DFT results

B1 CdO, Si(i) center by the study of a defect (r2SCAN, against HSE06's band edges) → ΔH_f of the defect at E_F = E_VBM + E_g/2 in its most favorable growth limit -0.94 eV, interstitial formation energy at mid-gap (elemental reference) -5.40 eV
B4 Nb2 Ta1 [#71] by DFT-PBEsol → calculated band gap 0.00 eV
Ga5 La3 O14 Zr1 [#150] by DFT-r2SCAN → bulk modulus K 134 GPa
O7 Sn2 Sr3 [#139] by r2SCAN (on a learned potential's structures, which DFT didn't relax again where its forces were small, with any size correction from that potential's own relaxations) (remark: here with no correction for the supercell's size) → lowest energy barrier for long-range migration of interstitial Cu 0.402 eV
(101) Ta1 V1 W1 surface [#129] by DFT-r2SCAN → surface formation energy 2.96 J m⁻²
In1 K1 Te2 [#140], elements: metals by DFT-r2SCAN → minimum swap energy ΔE_swap over pairs of unlike atoms 2.73 eV
Br8 In6 Sn1 [#148] by r2SCAN+rVV10 → V/N 34.8 Å3/atom
Au2 Ga3 Y3 [#63], He(i) center by DFT-r2SCAN → ΔM_tot of the cell on adding one He atom 0.00 μ_B
wurtzite-stannite Cu2MgSiS4 by HSE06+D3 → calculated minimum direct band gap 3.25 eV, mass density 3.52 g cm⁻³, energy relative to the most stable decomposition products 2 meV/atom; vs observed: band gap 3.2 eV (powder, UV/Vis/NIR diffuse reflectance), density 3.392 g/cm³ (orthorhombic, from X-ray cell)
HgCdAsI [Pmma] by r2SCAN+rVV10 → shear modulus 9 GPa, tensile modulus 25 GPa
Au2 F8 Sr1 [#97] by DFT-r2SCAN → bulk modulus K 32 GPa
NdZn3V4O12 [Im-3], neutral O vacancy, O-rich by DFT-r2SCAN → energy of formation 4.48 eV
Bi3 Lu1 O6 [#148] by DFT-r2SCAN → E_f -1.85 eV atom⁻¹
TlYTe4 [P4/nbm] by r2SCAN+rVV10 → net spin moment 0.00 Bohr magnetons per atom
Ba3 Cr1 O5 [#140] by r2SCAN, with faces that a learned potential relaxed and DFT didn't → energy of formation of a 5 nm nanocrystal based on surface slabs optimised with an ML potential instead of DFT -2.668 eV atom⁻¹
(30-1) Ga1 Mn5 surface [#12] by DFT-r2SCAN → workfunction 3.66 eV
(111) fcc Ga surface by DFT-r2SCAN → workfunction 4.08 eV; vs observed: Ga (Cmce): work function 4.12 eV (photoelectric)
Dy1 Ga5 Ni1 [#123] by DFT-r2SCAN → E_f -0.49 eV atom⁻¹
Ba1 Mg1 O6 Sr1 W1 [#216] by DFT-PBEsol → V/N 12.7 Å3/atom
Ti3NbIn2 [Cmmm] by DFT-r2SCAN → V/N 18.4 Å3/atom
(012) C2 Ga1 Nb5 surface [#71] by DFT-r2SCAN → surface formation energy 2.43 J m⁻²
(100) delta′-SrSiO3 surface [#14] by r2SCAN+rVV10 (remark: about 1.7 eV less on a face of like energy) → E_vac − E_CBM (semilocal DFT) 1.84 eV, IE (semilocal DFT) 7.31 eV
Cr1 Nb7 O32 Si8 [#121] by DFT-r2SCAN → calculated band gap 0.00 eV
Ca1 Rb1 Sb1 [#129] by DFT-r2SCAN → V/N 41.1 Å3/atom
MoMn3B4 [Pm] by DFT-r2SCAN → shear modulus 183 GPa, tensile modulus 438 GPa
Ba2 Bi1 Ho1 O6 [#225] by DFT-r2SCAN → V/N 15.8 Å3/atom
Ca1 Nb1 O4 [#2] by r2SCAN+rVV10 → E_f -2.92 eV atom⁻¹
Cu2 Hg1 S1 Sn1 Te3 [#8] by DFT-r2SCAN → mass density 6.43 g cm⁻³, energy relative to the most stable decomposition products 36 meV/atom, crystal binding energy relative to isolated atoms 2.87 eV atom⁻¹
Gd8Nb7O28(PO4) [C2] by DFT-r2SCAN → bulk modulus K 143 GPa
Ba1 Nb1 S3 [#194] by DFT-r2SCAN → calculated band gap 0.00 eV
Cs2 Te2 [#55] by r2SCAN+rVV10 (remark: no self-trapped carrier was found) → self-trapped hole (STH) binding energy 0.00 eV
Rb2 Si1 Te5 [#140] by DFT-r2SCAN → calculated band gap 1.10 eV